Calculated properties

## Ga₂Ru (Fddd, no. 70)
WC results
remark: doubtful: it includes the strain energy of another functional's geometry
formation energy: -0.41 eV per atom
experimental value: formation enthalpy -123 kJ/mol (give or take 0.017, by direct synthesis calorimetry)